{"compound": "Pt2AuAg8", "space_group": "C2/m", "method": "GGA-PBEsol", "bulk modulus K [GPa]": 147}
{"compound": "L12 TaIr3", "space_group": "Pm-3m", "system": "(311) surface, 3.5 Å film", "method": "GGA-PBEsol", "work function [eV]": 4.8}
{"compound": "K2SiP2", "space_group": "Ibam", "method": "HSE06", "cell length a [Å]": 6.897, "length of lattice vector b [Å]": 12.97, "c lattice constant [Å]": 6.109, "lab value": "a = 6.867 Å (quoted from Eisenmann and Somer, on the paper's own axes)"}
{"compound": "211 MAX phase vanadium aluminum carbide", "method": "LDA", "density of states within about 0.4 eV of the Fermi energy [states/eV per atom]": 0.549}
{"compound": "CoMoAs2", "space_group": "P6_3/mmc", "system": "(10-10)-oriented surface, 11.8 Å thick film", "method": "r²SCAN", "density of states within about 0.2 eV of the Fermi energy [states/eV per atom]": 0.693}
{"compound": "SnCo3Ge2", "space_group": "P6/mmm", "system": "neutral Co-on-Sn antisite, 36-atom cell, from the pure elements", "method": "PET-OMat-S (machine-learned potential)", "energy of formation [eV]": 2.0}
{"compound": "Sc5PtNi4", "space_group": "P4/mmm", "method": "r2SCAN+rVV10", "volume per atom [Å^3/atom]": 16}
{"compound": "Mg3Pb3S4Se2", "space_group": "C2", "system": "neutral Mg vacancy (next to 2 S and 2 Se), 36-atom cell, from the pure elements", "method": "GGA-PBEsol", "energy of formation [eV]": 3.6}
{"compound": "RbAgF2", "space_group": "R-3m", "method": "r²SCAN", "remark": "doubtful: it includes the strain energy of another functional's geometry", "formation energy per atom [eV/atom]": -1.9}
{"compound": "BaPtBiO6", "space_group": "P312", "method": "r²SCAN", "density of states within about 0.4 eV of the Fermi energy [states/eV per atom]": 0.620}
{"compound": "Ag4Br3I", "space_group": "I-42m", "method": "HSE06", "computed largest spacing between adjacent energy levels near the Fermi level [eV]": 2.427, "computed E_gap (HOMO-LUMO) [eV]": 2.427, "lab value": "AgBr0.75I0.25 (alloy, Fm-3m): band gap 2.45 eV (4.2 K, analysis of the indirect optical absorption edge)"}
{"compound": "Sr3ScRhO6", "space_group": "R-3c", "system": "silver atom occupying a strontium lattice site, 1 in every 12 substituted", "method": "GGA-PBEsol", "remark": "doubtful", "total magnetic moment per cell [Bohr magnetons]": 0.443, "maximum local spin moment [Bohr magnetons]": 0.060}
{"compound": "TiIrSi", "space_group": "Pnma", "system": "tin atom occupying an iridium lattice site, 1 in every 8 substituted", "method": "HSE06", "ΔE_sub [eV]": 3.6}
{"compound": "Ga6P4SbAs", "space_group": "C222", "method": "OFR2", "computed largest spacing between adjacent energy levels near the Fermi level [eV]": 0.876, "computed E_gap (HOMO-LUMO) [eV]": 0.876}
{"compound": "Tl3BS3", "space_group": "P2_1/m", "system": "aluminum atom occupying a boron lattice site, 1 in every 4 substituted", "method": "rVV10", "ΔE_sub [eV]": -0.9}
{"compound": "Ca2Au3Zn6", "space_group": "P-62m", "method": "HSE06", "remark": "doubtful", "density of states within about 0.4 eV of the Fermi energy [states/eV per atom]": 0.316}
{"compound": "HfTaNb2Ni4Si8", "space_group": "I4mm", "method": "LDA", "remark": "doubtful: it includes the strain energy of another functional's geometry", "formation energy per atom [eV/atom]": -0.6}
{"compound": "NbSiSb", "space_group": "P4/nmm", "system": "(101)-oriented surface, 13.3 Å thick film", "method": "PET-MAD-S 1.6 (machine-learned potential)", "surface formation energy [J/m2]": 1.6}
{"compound": "CsZnI3", "space_group": "C2/m", "method": "WC", "computed band gap [eV]": 3.1}
{"compound": "ZrV19Mo4Si8", "space_group": "I-4m2", "method": "HSE06", "density of states within about 0.4 eV of the Fermi energy [states/eV per atom]": 0.753}
{"compound": "Cs2Rh2Se3S", "space_group": "Cm", "method": "r2SCAN+SOC", "remark": "doubtful", "orientationally averaged effective hole mass (harmonic average) [m₀]": 0.979}
{"compound": "Ta2Mo5", "space_group": "R-3m", "system": "(0001)-oriented surface, 6.4 Å thick film", "method": "MACE-MPA-0 (machine-learned potential)", "surface formation energy [J/m2]": 3.0}
{"compound": "PtAu", "space_group": "P63/mmc", "method": "r2SCAN+SOC", "volume per atom [Å^3/atom]": 16}
{"compound": "Sr3HfV2O9", "space_group": "P-3m1", "system": "bismuth atom occupying a vanadium lattice site, 1 in every 4 substituted", "method": "BEEF-vdW", "density of states within about 0.4 eV of the Fermi energy [states/eV per atom]": 0.154, "spin polarisation in the vicinity of the Fermi level [%]": 64.65, "total magnetic moment per cell [Bohr magnetons]": 2, "maximum local spin moment [Bohr magnetons]": 0.980}
{"compound": "Pd5Se8", "space_group": "I-4m2", "method": "HSE06", "density of states within about 0.4 eV of the Fermi energy [states/eV per atom]": 0.230}
{"compound": "TeSe2", "space_group": "R-3m", "system": "sheet, 3 layers", "method": "rVV10", "cleavage energy [J/m2]": 0.5}
{"compound": "Pt7Ni4", "space_group": "P-1", "system": "(100)-oriented surface, 13.6 Å thick film", "method": "BEEF-vdW", "density of states within about 0.2 eV of the Fermi energy [states/eV per atom]": 1.504, "spin polarisation in the vicinity of the Fermi level [%]": -47.45, "maximum local spin moment [Bohr magnetons]": 0.849}
{"compound": "Y6RhZn5", "space_group": "Cmmm", "system": "(010) surface, 22.2 Å film", "method": "r²SCAN", "work function [eV]": 3.6}
{"compound": "Au8Ga2Sb", "space_group": "C2/m", "method": "GGA-PBEsol", "density of states within about 0.4 eV of the Fermi energy [states/eV per atom]": 0.296}
{"compound": "WSnF5", "space_group": "C2/c", "method": "r²SCAN", "volume per atom [Å^3/atom]": 15}
{"compound": "Mg2Zn3Al2", "system": "(010)-oriented film, with a thickness of about 10 Å, orientation given in the ordered crystal's own axes", "method": "HSE06", "work function [eV]": 4.2}
{"compound": "Ti3NTe", "space_group": "Cmcm", "system": "bismuth atom occupying a titanium lattice site (site 2 of 2), 1 in every 18 substituted", "method": "HSE06", "density of states within about 0.4 eV of the Fermi energy [states/eV per atom]": 0.421}